Calculated properties

crystal, space group, system, theory, atomic volume [A^3/atom], measured
CuTeF6, "Fm-3m, No. 225", -, optB88-vdW, 17.5, -
TiCl2, R3m, -, optB88-vdW, 19.3, -
TiPt2Ga, "P63/mmc, No. 194", -, rev-vdW-DF2, 16.1, -
B19 MoIr, "Pmma, No. 51", -1% isotropic strain within the (001) plane, r2SCAN, 14.5, unstrained MoIr (Pmma): volume = 14.64 Å³/atom (diffraction)
CrNi5, Cmmm, -, MACE-MPA-0 (machine-learned potential), 11.1, -
Mg4La2ZnHg3, "Amm2, No. 38", -, PET-OMat-S (machine-learned potential), 25.1, -
Pd5Al3, "Cmmm, No. 65", -, LDA, 13.8, -
ordered Sc0.5Al0.5N, "C2/m, No. 12", -, PBEsol, 9.8, -
Zr2Mg3Ge, "Pmm2, No. 25", -, MACE-MPA-0 (machine-learned potential), 20.7, -
aluminum oxychloride (AlOCl), "Pmmn, No. 59", -, r²SCAN+D3(BJ), 14.6, volume = 16.71 Å³/atom (diffraction)
RbCdSbBr3Cl3, "P1, No. 1", -0.8% axial strain in the [100] direction, r2SCAN, 35.3, -
A15 V3Ge, "Pm-3n, No. 223", -1.2% axial strain in the [110] direction, r²SCAN+rVV10, 13.1, unstrained V3Ge (Pm-3n): volume = 13.69 Å³/atom (diffraction)